First-principles data

Sn3GeSe4 (Pm)
functional: SOGGA
calculated VBM–CBM gap: 0.47 eV

CuAlSnSe4 (I-4)
functional: HLE17
calculated VBM–CBM gap: 1.19 eV
lab value: CuAlSnSe4 (tetragonal): band gap 1.9 eV

CuNiGe3O8 (Cm)
functional: r2SCAN+rVV10
calculated VBM–CBM gap: 1.13 eV

VW (Amm2), on the lattice of TiW
functional: HSE06
calculated VBM–CBM gap: 0.00 eV

Al3PAs2 (Pmm2)
functional: r2SCAN+D3(BJ)
calculated VBM–CBM gap: 1.59 eV

Pt5S3Se5Te2 (P3m1), under an applied pressure of 8 GPa
functional: r2SCAN+D3(BJ)
calculated VBM–CBM gap: 0.00 eV

Co2PtPdSi2 (P4mm)
functional: vdW-DF-cx
calculated VBM–CBM gap: 0.00 eV

A15 Nb3Os (Pm-3n)
functional: MS2
calculated VBM–CBM gap: 0.00 eV
lab value: band gap 0 eV (a metal, no gap)

SbAsN6 (R3)
functional: HSE06
calculated VBM–CBM gap: 1.69 eV

HfNi6Ga (P4/mmm)
functional: HSE06
calculated VBM–CBM gap: 0.00 eV

MgZrSe2 (P6_3/mmc)
functional: evGW0@r2SCAN
calculated VBM–CBM gap: 0.73 eV

Sc6Pd3LiAg2 (Immm)
functional: HISS
calculated VBM–CBM gap: 0.00 eV

In2S3 (C2/m), +1% biaxial strain in the (001) plane
functional: CAM-B3LYP+SOC
calculated VBM–CBM gap: 4.33 eV
lab value: unstrained In2S3 (I41/amd): band gap 2.12 eV (powder, optical characterisation)

CuAl7 (Fm-3m)
functional: HSE06
calculated VBM–CBM gap: 0.00 eV

K2CaH3F (Immm), (001) plane strained biaxially by -0.5%
functional: HSE06
calculated VBM–CBM gap: 4.44 eV

Ca2YS3 (P-3m1), +3% uniaxial deformation along [0001]
functional: HSE06
calculated VBM–CBM gap: 0.00 eV

IrRhCuSi (F-43m)
functional: HSE06
calculated VBM–CBM gap: 0.00 eV

Ga4NP2As (Cm), +2.4% biaxial strain in the (001) plane
functional: HSE06
calculated VBM–CBM gap: 0.49 eV

SrCuYS3 (Cmcm)
functional: LDA
calculated VBM–CBM gap: 1.22 eV

Ba2MgCaSe4 (P2/m)
functional: r²SCAN
calculated VBM–CBM gap: 2.20 eV

TaWMo2 (C2/m)
functional: WC
calculated VBM–CBM gap: 0.00 eV

Sr2Se3 (I41md), at 3 GPa
functional: HSE06
calculated VBM–CBM gap: 1.15 eV

Sc2TiN2 (Immm)
functional: HISS
calculated VBM–CBM gap: 0.00 eV

Ga5AsSb4 (I-4m2)
functional: r²SCAN
calculated VBM–CBM gap: 0.31 eV
lab value: GaAs0.2Sb0.8 (alloy, F-43m): band gap 0.68 eV (polycrystal, 300 K, optical)